As measured, NiSi (Pnma) has a band gap of 0 eV (a metal, no gap).
Q: What does HSE12s give for B20 NiSi in P213?
A: The calculated energy gap is 0.0 eV.

Task: estimate the DD-RSH-CAM+SOC result for Rb2LuScS4 in P2/m.
Answer: calculated energy gap 3.7 eV

Task: estimate the SG4 result for AlYSi$_2$O$_7$ in C2.
Answer: average ε$_∞$ 3.282 and polarization-averaged long-wavelength refractive index 1.812

When AgAsO3 (Pca21) is measured, the volume is 13.57 Å³/atom (diffraction).
Task: estimate the PET-OMat-S (machine-learned potential) result for AgAsO$_3$ in R$\bar{3}$.
Answer: cell volume per atom 13 Å^3/atom

Task: estimate the PET-OMAD-S (machine-learned potential) result for AlWNb$_2$ in Fm$\bar{3}$m (remark: without LO-TO splitting).
Answer: highest-frequency Γ mode without LO–TO splitting 312 1/cm

Q: What does evGW@r²SCAN give for Al$_2$GaP$_2$As in P3m1?
A: The calculated energy gap is 2.3 eV.

Q: What does DFT-PBEsol give for HgRb$_2$Se$_2$ in I4/mmm (keeping the K$_2$HgSe$_2$ lattice)?
A: The calculated E$_g$ (direct) is 1.616 eV.

Q: What does LDA (VWN) give for CrNb$_3$C$_4$ in Pm$\bar{3}$m ((001) biaxial strain, ε = -2%)?
A: The calculated energy gap is 0.0 eV.

Q: What does DFT-PBEsol give for CdGeN2 in I-42d (+1.6% biaxial strain in the (001) plane, other dimensions held)?
A: The calculated E$_g$ (direct) is 0.658 eV.

Q: What does PET-OMat-S (machine-learned potential) give for CrYF$_6$ in R$\bar{3}$ ((0001) biaxial strain, ε = -4.5%) (remark: without LO-TO splitting)?
A: The highest-frequency Γ mode without LO–TO splitting is 598 1/cm.

Task: estimate the MACE-MPA-0 (machine-learned potential) result for Cu$_2$LiSr in R$\bar{3}$m.
Answer: compression modulus 31 GPa

Task: estimate the DFT-PBEsol result for Ni$_5$CoLi$_3$Ge$_3$ in Imm2.
Answer: cell volume per atom 11 Å^3/atom

Q: What does DFT-PBEsol give for Ir2RhPt in I-4m2?
A: The electron-phonon resistivity at 300 K is 8 uOhm cm.

Q: What does rVV10 give for GaSbSeTe2 in C2/m (on the lattice of ScSbSeTe2) (remark: without LO-TO splitting)?
A: The highest-frequency Γ mode without LO–TO splitting is 172 1/cm.

Q: What does DFT-PBEsol give for ordered LiBaSb$_{0.5}$As$_{0.5}$ in P$\bar{6}$m2 (remark: doubtful)?
A: The static dielectric constant ε$_0$ is 28.

In experiments on InAgSe2 (I-42d), the thermal conductivity is 3 W/(m K) (298 K) and the thermal conductivity is 3 W/(m K) (chalcopyrite, 300 K).
Q: What does DFT-r2SCAN give for chalcopyrite InAgSe$_2$?
A: The min. optical phonon freq. at Γ (imag. as negative) is 24.24 1/cm, the κ$_l$,avg (300 K) is 0.986 W/mK, the basal-plane (⊥ c) lattice thermal conductivity at T = 300 K is 0.998 W/mK, the c-axis κ$_{lat}$ at 300 K is 0.960 W/mK and the κ$_l$,avg (300 K, no isotope scattering) is 0.989 W/mK.

Task: estimate the DFT-HSE06 result for ZnAu$_2$SiTe$_4$ in I$\bar{4}$2m.
Answer: calculated E$_g$ (direct) 0.288 eV

Q: What does DFT-PBEsol give for SrCu2In2 in I4/mmm (on the lattice of SrIr2In2)?
A: The D(E) averaged from about 0.2 eV below to about 0.2 eV above E$_F$ is 0.508 states/eV per atom, the isotropically averaged Drude plasma energy is 5.956 eV, the ħω_p,ab is 6.352 eV, the Drude plasma energy ħω_p along the c axis is 5.071 eV, the bulk resistivity × MFP, directional mean is 11.30 10⁻¹⁶ Ω m² and the ρ$_{0λ}$ within the basal plane is 9.872 10⁻¹⁶ Ω m².

Q: What does HSE03 give for MoNb in Fd$\bar{3}$m?
A: The compression modulus is 235 GPa.

Task: estimate the r²SCAN+D3(BJ)-ATM result for LuScV2O8 in I-4m2.
Answer: directionally averaged hole effective mass (harmonic mean) 5.393 m_0

Task: estimate the WC result for AlGa$_2$PSb$_2$ in P3m1 ((10$\bar{1}$0) biaxial strain, ε = -2%).
Answer: D(E) averaged from about 0.2 eV below to about 0.2 eV above E$_F$ 0.039 states/eV per atom

Q: What does SCAN give for NaTaN2 in R-3m (at 7.5 GPa)?
A: The cell volume per atom is 11 Å^3/atom.

Q: What does DFT-HSE06 give for CuCoTa$_{10}$ in C2/m?
A: The calculated energy gap is 0.0 eV.

Task: estimate the DFT (LDA) result for In$_2$Zn$_2$NiPdNb$_2$ in P$\bar{4}$m2.
Answer: cell volume per atom 16 Å^3/atom

Q: What does DFT-r2SCAN give for ordered Ge$_{0.8}$Sn$_{0.2}$ in C2/m?
A: The cell volume per atom is 25 Å^3/atom.

Task: estimate the DFT-HSE06 result for Ga3SbN2 in Cmc21.
Answer: calculated E$_g$ (direct) 2.026 eV

Q: What does PET-OMat-S (machine-learned potential) give for RuFe$_2$YLa$_2$Si$_6$ in C2/m?
A: The cell volume per atom is 18 Å^3/atom.

Measurements on unstrained AlLaO3 (perovskite, R-3c) find a band gap of 5.6 eV.
Task: estimate the HISS result for rhombohedral AlLaO$_3$ in R$\bar{3}$c (+1.6% [0001] uniaxial strain).
Answer: calculated E$_g$ (direct) 6.101 eV

Q: What does DFT-HSE06 give for ZrNbVN3 in Cm?
A: The calculated energy gap is 0.0 eV.

Task: estimate the PBEsol+D3(BJ) result for MgHg2Pb2S5 in Imm2.
Answer: directionally averaged hole effective mass (harmonic mean) 0.895 m_0

Q: What does DFT-r2SCAN give for La$_4$SiSeS$_2$ in P2/m?
A: The electron-phonon coupling strength λ is 0.276 and the 300 K electron mean free path is 8.673 nm.

Measurements on unstrained Li (Im-3m) find a volume of 21.63 Å³/atom (293 K, diffraction).
Q: What does HISS give for bcc Li (-1.2% [001] uniaxial strain)?
A: The cell volume per atom is 21 Å^3/atom.